* potassium tetrachloroferrate(III) (KFeCl4) [P2_1/c, No. 14], neutral interstitial oxygen, 24-site supercell: PBE0 calculated widest gap near the Fermi level 3.889 eV, calculated gap between filled and empty levels 3.889 eV, net spin moment of the cell 20 μB, largest spin moment on one atom 4.024 μB
* tetragonal iron telluride, 2D form, 3L: PBE+D3(BJ) cleavage energy 0.63 J/m2
* GaAl2N3 [P3m1, No. 156], neutral gallium-on-aluminum antisite defect (site 1 of 2), 24-site supercell, all Δμ = 0 relative to the elemental phases: LDA (remark: doubtful: it includes the strain energy of another functional's geometry) formation energy 1.85 eV
* Zr2GeSiO8 [P2/m, No. 10]: PBEsol (remark: doubtful: the cell and its end members may not have kept one structure) energy of mixing from Ge3SiO8 and Zr3SiO8 in the P2/m structure 53.85 meV/atom
* W2MoS6 [Cm, No. 8], 2D form, 1-layer slab: PBE+D3(BJ) ionization potential 5.77 eV
* SnSi2CGe2 [Imm2, No. 44]: PET-OMat-S (machine-learned potential) formation energy 0.36 eV/atom
* ordered Si0.5Ge0.125Sn0.375 [R3m, No. 160], neutral tin-on-silicon antisite defect (next to 4 Si), 32-site supercell: PBEsol density of states within about 0.4 eV of the Fermi level 0.145 states/eV per atom
* orthorhombic iridium monosilicide, (100) face, 16.7 Å thick layer: PET-OMAD-S (machine-learned potential) surface energy 2.76 J/m2
* Si4Ge3C [P-43m, No. 215], aluminum substitutional on silicon, 1 of 16 replaced: GFN1-xTB (tight binding) density of states within about 0.4 eV of the Fermi level 0.253 states/eV per atom
* Ga2AlAsSb2 [Imm2, No. 44]: PET-OMat-S+D3(BJ) (machine-learned potential) elastic Debye temperature 279.5 K
* CaFeCoAs2 [I-4m2, No. 119]: PBE formation energy -0.54 eV/atom
* In4TeSeS2 [Cm], sheet, 1 layer: HSE06@PBE calculated band gap 2.13 eV
* ordered CGe0.5Si2.5 [Cm, No. 8], (010) face, 3.5 Å thick layer: PET-OMat-S (machine-learned potential) surface energy 1.02 J/m2
* Hf2S [P63/mmc], neutral C interstitial, 24-atom cell: PBE density of states within about 0.4 eV of the Fermi level 0.389 states/eV per atom
* PaC2 [I4/mmm]: r2SCAN formation energy -0.45 eV/atom
* ordered Hf0.5Zr0.5N [P-6m2, No. 187]: PBEsol lowest optical phonon at the zone centre (negative if imaginary) 156.6 cm⁻¹
* Y2Al3SnSi [Cm, No. 8], antimony substitutional on tin, 1 of 4 replaced: PBEsol density of states within about 0.4 eV of the Fermi level 0.283 states/eV per atom
* Mg6As2BiSb [C2, No. 5], neutral missing arsenic atom (site 1 of 2), 30-site supercell: PBE mean outward shift of the defect site's first shell of neighbours -0.098 Å, largest shift of a host atom 0.275 Å
* In3Al2P4Sb [Cm, No. 8], (010) face, 4.1 Å thick layer: HSE06@PBE calculated smallest direct gap 2.289 eV
* FeNiB2, slab model of the (010) surface, film thickness ~7 Å, plane indexed on the ordered lattice: PBEsol density of states within about 0.2 eV of the Fermi level 0.592 states/eV per atom, spin polarisation near the Fermi level -23.67 %, largest spin moment on one atom 1.902 μB
* Ta3Ge4Si2 [C222], (001) surface, 6.7 Å film: PBEsol calculated band gap 0.00 eV
* antimony telluride (Sb2Te3) [Pnma, No. 62], 2D form, 1-layer slab: r2SCAN+D4 ionization potential 4.95 eV
* NaLiNb2O6 [R3]: PBEsol volume 11.9 Å³/atom
* HfGeSnSiO8 [I-4m2]: LDA (remark: doubtful: it includes the strain energy of another functional's geometry) formation energy -2.56 eV/atom
* Hf2Ti2NbN5 [Imm2, No. 44]: LDA (remark: doubtful: it includes the strain energy of another functional's geometry) formation energy -2.22 eV/atom
* WB [C2/c]: PBE density of states within about 0.4 eV of the Fermi level 0.314 states/eV per atom
* Y3Pd4 [R-3, No. 148], neutral palladium-on-yttrium antisite defect, 28-site supercell: r2SCAN density of states within about 0.4 eV of the Fermi level 0.441 states/eV per atom
* CoNi3 [P6_3/mmc, No. 194], (0001) face, 6.0 Å thick layer: PBEsol mean distance to the nearest neighbour 2.416 Å, distance between the film's outermost nuclei 3.947 Å, shortest distance between two atoms 2.410 Å
* greenockite (cadmium sulfide), (10-10) face, 18.1 Å thick layer: vdW-DF2 ionization potential 6.20 eV [lab value: CdS (P63mc): ionisation energy 7.26 eV (photoemission)]
* ordered Ge0.875Si0.125 [P3m1, No. 156], neutral missing silicon atom, 32-site supercell: r2SCAN net spin moment of the cell 0.000 μB, largest spin moment on one atom 0.000 μB
* In3AlGa2P3As3 [Cm, No. 8], (010) face, 12.2 Å thick layer: HSE06@PBE calculated band gap 1.62 eV
* tantalum pentoxide (Ta2O5) [Cmmm, No. 65], (010) face, 12.9 Å thick layer: PBE0@PBE electron affinity 3.70 eV [lab value: Ta2O5 (phase not stated): electron affinity 3.3 eV]